Simulation summary

Calculations on a potassium dopant on a rubidium site in RbCu2VS4 (Ama2) (substitution level 1/4) with HSE06 hybrid DFT yield a calculated widest gap in the density of states around E_F of 2.180 eV and a calculated E_LUMO − E_HOMO of 2.180 eV. As measured, undoped RbCu2VS4 (Ama2) has a band gap of 1.45 eV (optical measurement). Calculations on a neutral Ga-on-In antisite (site 1 of 4) in In4Ga2Se5S (P3m1) (36-atom cell) with DD-r²SCANH yield a calculated widest gap in the density of states around E_F of 1.527 eV and a calculated E_LUMO − E_HOMO of 1.527 eV. Calculations on MgCd3Hg3S7 (P1) with HSEsol yield a calculated widest gap in the density of states around E_F of 1.318 eV and a calculated E_LUMO − E_HOMO of 1.318 eV. Calculations on a neutral Ga-on-Al antisite (site 3 of 4) in In2GaAl4P7 (Cm) (28-atom cell) with TASK yield a calculated widest gap in the density of states around E_F of 2.383 eV and a calculated E_LUMO − E_HOMO of 2.383 eV. Calculations on a neutral cesium vacancy (8-fold site) in Cs3AgF4 (Immm) (32-site supercell) with r2SCAN meta-GGA yield a calculated widest gap in the density of states around E_F of 2.693 eV and a calculated E_LUMO − E_HOMO of 0.000 eV. With HSE06 hybrid DFT, we obtain for a gold dopant on a vanadium site in scheelite-type LuVO4 (dopant: Au, 25%) a calculated widest gap in the density of states around E_F of 2.646 eV and a calculated E_LUMO − E_HOMO of 2.646 eV. When undoped LuVO4 (I41/amd) is measured, the band gap is 3.76 eV (optical absorption). With DD-r²SCANH, we obtain for a titanium dopant on a scandium site in ScAlO3 perovskite (substitution level 1/8) (remark: doubtful) a calculated widest gap in the density of states around E_F of 4.300 eV. With HSE06 hybrid DFT, we obtain for Ga3P2As (C2/m) a calculated widest gap in the density of states around E_F of 1.193 eV and a calculated E_LUMO − E_HOMO of 1.193 eV. With B1WC, we obtain for SrAl2O4 (Ama2) a calculated widest gap in the density of states around E_F of 5.365 eV and a calculated E_LUMO − E_HOMO of 5.365 eV. When SrAl2O4 (P21) is measured, the optical gap is 6.5 eV (onset of fundamental absorption in VUV spectra). Calculations on NaMgSb (P4/nmm) with HSE06 hybrid DFT yield a calculated widest gap in the density of states around E_F of 1.597 eV and a calculated E_LUMO − E_HOMO of 1.597 eV. With r²SCANh, we obtain for a sulfur dopant on an oxygen site (site 6 of 8) in β-BiNbO4 (substitution level 1/16) a calculated widest gap in the density of states around E_F of 3.322 eV and a calculated E_LUMO − E_HOMO of 3.322 eV. When undoped BiNbO4 (P-1) is measured, the band gap is 3.36 eV (powder, diffuse reflectance). Calculations on a sulfur dopant on a phosphorus site in ordered In0.5Ga0.5P0.5Sb0.5 (I2_12_12_1) (substitution level 1/8) with MGGAC yield a calculated widest gap in the density of states around E_F of 1.305 eV and a calculated E_LUMO − E_HOMO of 0.000 eV. With HSE06 hybrid DFT, we obtain for Pb substituting for Al (site 3 of 7) in GaAl7P4As4 (Cm) (7.14% Pb) a calculated widest gap in the density of states around E_F of 1.115 eV and a calculated E_LUMO − E_HOMO of 0.000 eV. With MVS, we obtain for a neutral hydrogen interstitial in SnGe5 (P2_1) (24-site supercell) a calculated widest gap in the density of states around E_F of 0.732 eV and a calculated E_LUMO − E_HOMO of 0.000 eV. Calculations on a neutral fluorine vacancy in CaH2F4 (Fddd) (28-site supercell) with MS0 yield a calculated widest gap in the density of states around E_F of 3.650 eV and a calculated E_LUMO − E_HOMO of 3.650 eV. Calculations on the neutral selenium self-interstitial in NaCr5Se8 (C2/m) (28-site supercell) with HSE06 hybrid DFT yield a calculated widest gap in the density of states around E_F of 0.503 eV, a calculated E_LUMO − E_HOMO of 0.503 eV, a cell spin magnetic moment of 30 μ_B and a maximum local spin moment of 3.227 μ_B. With HSE06 hybrid DFT, we obtain for Sn3Si5 (Pm) a calculated widest gap in the density of states around E_F of 0.772 eV and a calculated E_LUMO − E_HOMO of 0.772 eV. With DD-r²SCANH, we obtain for PbZnS2 (P3m1) a calculated widest gap in the density of states around E_F of 1.047 eV and a calculated E_LUMO − E_HOMO of 1.047 eV. With HSE06 hybrid DFT, we obtain for a silicon dopant on a tin site in ordered Sn0.5Ge0.5SSe (P2_1/m) (substitution level 1/4) a calculated widest gap in the density of states around E_F of 0.801 eV and a calculated E_LUMO − E_HOMO of 0.801 eV. Calculations on Ta2Cr2O11 (R-3m) with DSH yield a calculated widest gap in the density of states around E_F of 4.188 eV and a calculated E_LUMO − E_HOMO of 4.188 eV. Calculations on Se substituting for Te (site 1 of 2) in MgCdTe2 (Pmc21) (3.12% Se) with r²SCAN+D4 yield a calculated widest gap in the density of states around E_F of 2.067 eV and a calculated E_LUMO − E_HOMO of 2.067 eV. Calculations on Mg substituting for Y in rock-salt YN (Fm-3m) (1 in 16) with HSE06 hybrid DFT yield a calculated widest gap in the density of states around E_F of 1.311 eV and a calculated E_LUMO − E_HOMO of 0.000 eV. When undoped YN (Fm-3m) is measured, the band gap is 1.5 eV. With HISS, we obtain for a two-dimensional crystal of ordered SnS1.5Te0.5 a calculated widest gap in the density of states around E_F of 1.483 eV and a calculated E_LUMO − E_HOMO of 1.483 eV. Calculations on a neutral cesium vacancy in CsCdCl2Br (P4/mmm) (40-site supercell) with DD-RSH-CAM (remark: doubtful: the k-mesh, or the interpolation on it, may be too coarse) yield a calculated widest gap in the density of states around E_F of 3.098 eV. With r2SCAN meta-GGA, we obtain for ScPbIO6 (P312) a calculated widest gap in the density of states around E_F of 2.437 eV and a calculated E_LUMO − E_HOMO of 2.437 eV. Calculations on LaY2LuO6 (R3) with HSE06 hybrid DFT yield a calculated widest gap in the density of states around E_F of 5.791 eV and a calculated E_LUMO − E_HOMO of 5.791 eV. Calculations on S substituting for O (6-fold site) in Ca2Ga2O5 (Ima2) (1 in 20) with DD-r²SCANH yield a calculated widest gap in the density of states around E_F of 4.636 eV and a calculated E_LUMO − E_HOMO of 4.636 eV. With HISS, we obtain for wurtzite-stannite Cu2CdGeS4 (Pmn21) a calculated widest gap in the density of states around E_F of 2.217 eV and a calculated E_LUMO − E_HOMO of 2.217 eV. Measurements on it find a band gap of 2.05 eV (orthorhombic). Calculations on a bromine dopant on a carbon site (site 1 of 7) in 21R-SiC (dopant: Br, 3.57%) with GFN1-xTB (tight binding) yield a calculated widest gap in the density of states around E_F of 0.942 eV and a calculated E_LUMO − E_HOMO of 0.000 eV. Measurements on undoped SiC (21R, R3m) find a band gap of 2.86 eV (4.2 K, indirect, exciton gap (exciton binding energy not added)). Calculations on a neutral nitrogen vacancy (next to 2 Sc and 4 Y) in ordered YSc1.5In0.5N3 (P2/m) (24-site supercell) with DFT (PBEsol) yield a calculated widest gap in the density of states around E_F of 0.657 eV and a calculated E_LUMO − E_HOMO of 0.000 eV. Calculations on a neutral nitrogen vacancy (site 2 of 5) in ordered Ga0.2Al0.8N (Cm) (50-site supercell) with r²SCAN50 (remark: doubtful) yield a calculated widest gap in the density of states around E_F of 3.271 eV. Calculations on a boron dopant on a carbon site in SnC2O4 (C2/c) (substitution level 1/12) with N12 yield a calculated widest gap in the density of states around E_F of 2.307 eV and a calculated E_LUMO − E_HOMO of 0.000 eV.